Calculated properties

Task: estimate the HSE06 result for MoNbTiZn (P4mm) (remark: without LO-TO splitting).
Answer: highest zone-center phonon frequency 281 cm-1

Task: estimate the PBEsol result for Cu3Y2Zn (Cm) (remark: without LO-TO splitting).
Answer: highest zone-center phonon frequency 211 cm-1

Task: estimate the HSE06 result for B-type O3Y2 (remark: without LO-TO splitting).
Answer: highest zone-center phonon frequency 617 cm-1
In the lab, O3Y2 (Ia-3) shows a highest zone-centre phonon of 592 cm⁻¹ (powder, Raman).

Q: What does SevenNet-0 (machine-learned potential) give for L21 GeMnRh2 (remark: without LO-TO splitting)?
A: The highest zone-center phonon frequency is 215 cm-1.

Task: estimate the r2SCAN result for AlGa2N4Y (I-4) (remark: without LO-TO splitting).
Answer: highest zone-center phonon frequency 654 cm-1

Task: estimate the r2SCAN result for Ba2O6SbTl (I4/m) (at 4 GPa) (remark: without LO-TO splitting).
Answer: highest zone-center phonon frequency 736 cm-1

Q: What does HSE06 give for Au2In4Ni (R-3m) (remark: without LO-TO splitting)?
A: The highest zone-center phonon frequency is 219 cm-1.

Task: estimate the r2SCAN result for ordered AlAs0.2Sb0.8 (I-4) (at 1.5 GPa) (remark: without LO-TO splitting).
Answer: highest zone-center phonon frequency 341 cm-1

Task: estimate the r2SCAN result for GdVO4 (P4/nbm) (remark: without LO-TO splitting).
Answer: highest zone-center phonon frequency 818 cm-1
Measurements on GdVO4 (I41/a) find a highest zone-centre phonon of 830 cm⁻¹ (Raman).

Q: What does r2SCAN give for K2GaF5 (P4/mmm) (remark: without LO-TO splitting)?
A: The highest zone-center phonon frequency is 541 cm-1.

Task: estimate the r2SCAN result for GeSSn2Te2 (P3m1) (at 4 GPa) (remark: without LO-TO splitting).
Answer: highest zone-center phonon frequency 211 cm-1

Task: estimate the r²SCAN+D3(BJ) result for Se6Sn2Zr (R-3) (remark: without LO-TO splitting).
Answer: highest zone-center phonon frequency 249 cm-1

Task: estimate the r2SCAN result for AgCoIrNi (Pmm2) (remark: without LO-TO splitting).
Answer: highest zone-center phonon frequency 244 cm-1

Task: estimate the r2SCAN result for Pd2Ta5 (I4/mmm) (+2.4% biaxial strain in the (001) plane) (remark: without LO-TO splitting).
Answer: highest zone-center phonon frequency 182 cm-1

Q: What does HSE06 give for PtRh2Ru (I-4m2) (remark: without LO-TO splitting)?
A: The highest zone-center phonon frequency is 221 cm-1.

Q: What does HISS give for Ag3KSe4Zr (P-43m) (+1.6% uniaxial strain along [110], other dimensions held) (remark: without LO-TO splitting)?
A: The highest zone-center phonon frequency is 287 cm-1.

Task: estimate the PET-OMat-S (machine-learned potential) result for S2Se2Te3Zn7 (R3m) (remark: without LO-TO splitting).
Answer: highest zone-center phonon frequency 299 cm-1

Q: What does PET-MAD-S 1.6+D3(BJ) (machine-learned potential) give for Cd7S2Se3Te2 (R3m) (remark: without LO-TO splitting)?
A: The highest zone-center phonon frequency is 285 cm-1.

Q: What does SevenNet-l3i5 (machine-learned potential) give for CuPt (R-3m) (remark: without LO-TO splitting)?
A: The highest zone-center phonon frequency is 245 cm-1.

Q: What does r2SCAN give for AgCu2SbTe4 (I-42m) (+1.5% biaxial strain in the (110) plane) (remark: without LO-TO splitting)?
A: The highest zone-center phonon frequency is 167 cm-1.

Task: estimate the HISS result for Ta2Tl (I4/mmm) (remark: without LO-TO splitting).
Answer: highest zone-center phonon frequency 162 cm-1

Task: estimate the PBEsol result for Re5Ga (Cmmm) (on the lattice of Mn5Ga) (remark: without LO-TO splitting).
Answer: highest zone-center phonon frequency 378 cm-1

Q: What does SevenNet-l3i5+D3(BJ) (machine-learned potential) give for NaAcSbH (P-6m2) (+1% uniaxial strain along [0001]) (remark: without LO-TO splitting)?
A: The highest zone-center phonon frequency is 828 cm-1.

Q: What does rigid-ion Morse (force field) give for BaCaO8Sn3 (Cm) (remark: without LO-TO splitting)?
A: The highest zone-center phonon frequency is 763 cm-1.

Q: What does PET-OMat-S (machine-learned potential) give for InO3Sb (R3m) (remark: without LO-TO splitting)?
A: The highest zone-center phonon frequency is 651 cm-1.

Task: estimate the PBEsol result for Z-phase CrNTa (+0.5% biaxial strain in the (100) plane) (remark: without LO-TO splitting).
Answer: highest zone-center phonon frequency 589 cm-1

Task: estimate the PBEsol result for GeRu5 (P-3m1) (on the lattice of Fe5Ge) (remark: without LO-TO splitting).
Answer: highest zone-center phonon frequency 365 cm-1

Task: estimate the rVV10 result for ordered AuTlI1.5Br2.5 (P1) (remark: without LO-TO splitting).
Answer: highest zone-center phonon frequency 216 cm-1

Q: What does PBEsol give for Ga6PSb5 (P3m1) (remark: without LO-TO splitting)?
A: The highest zone-center phonon frequency is 336 cm-1.

Task: estimate the r2SCAN result for O5SeSrZn (C2/c) (on the lattice of SrZnTeO5) (remark: without LO-TO splitting).
Answer: highest zone-center phonon frequency 641 cm-1

Task: estimate the HSE06 result for AgIn3La2 (P3m1) (at 1.5 GPa) (remark: without LO-TO splitting).
Answer: highest zone-center phonon frequency 163 cm-1

Task: estimate the PET-OMat-S (machine-learned potential) result for AlCo2Ti2 (Immm) (remark: without LO-TO splitting).
Answer: highest zone-center phonon frequency 390 cm-1